Calculated properties

| Formula | Space group | System | Method | Result | experiment |
|---|---|---|---|---|---|
| Co5Si2 | R-3m | - | DFT (r2SCAN) | magnetic moment 0.9 μ_B/atom | - |
| KMnSb | P4/nmm | - | DFT-PBE | theoretical band-gap energy 0.7 eV | - |
| La2Co15Br2 | P-3 | - | DFT (r2SCAN) | in-plane strain for the best simple symmetry-conserving match to the (0001) surface of hexagonal BN 1.3 % | - |
| LaYMn2Si2 | P4mm | - | DFT (r2SCAN) | V/N 21 Å³/atom | - |
| chromium molybdenum oxide (CrMoO3) | No. 148 | - | hybrid DFT (HSE06) | V/N 10 Å³/atom | - |
| La3Mn4As3O4 | No. 123 | - | r2SCAN+rVV10 | epitaxial strain on Fe(001) (best simple symmetry-preserving lattice match) 2.3 % | - |
| ZnPt(CN)4 | P42/mcm | - | DFT (r2SCAN) | magnetic moment 0.0 μ_B/atom | - |
| β-Li3Sb | - | - | hybrid DFT (HSE06) | theoretical direct gap Eg^dir 3.03 eV | Li3Sb (Fm-3m): smallest direct gap = 3.1 eV (film, optical) |
| BaLaFe2O5 | P4/mmm | - | DFT (r2SCAN) | V/N 13 Å³/atom | - |
| Ti-Fe-Co compound TiFeCo2 | No. 225 | transition: Curie | PBE linear response, mean field | MFA Curie temperature from linear-response Jij 1554 K | - |
| magnesium nickel cobalt selenide (Mg2NiCo2Se5) | No. 115 | - | DFT (r2SCAN) | misfit strain for the best symmetry-preserving match to Fe(001) 0.7 %; minimum matching area on Fe(001) within 2% lattice mismatch 16 Å²; lattice mismatch strain with Fe(001) at the best simple match 0.7 % | - |
| manganese iron platinum nitride (MnFe6PtN2) | No. 225 | - | DFT (r2SCAN) | theoretical band-gap energy 0.0 eV | - |
| chromium vanadium oxide (CrVO3) | No. 63 | - | r2SCAN+U | mass per unit volume 4.81 g/cm^3; formation energy ΔEcp relative to the most competing phases 219 meV per atom | - |
| K3MoO4F | R3m | - | DFT (r2SCAN) | magnetic moment 0.0 μ_B/atom | - |
| Sc2CBr | No. 166 | - | DFT (r2SCAN) | formation energy from the elements -1.2 eV atom⁻¹ | - |
| MnMo2Cl6 | P42/mmc | - | r2SCAN+U | theoretical band-gap energy 2.3 eV | - |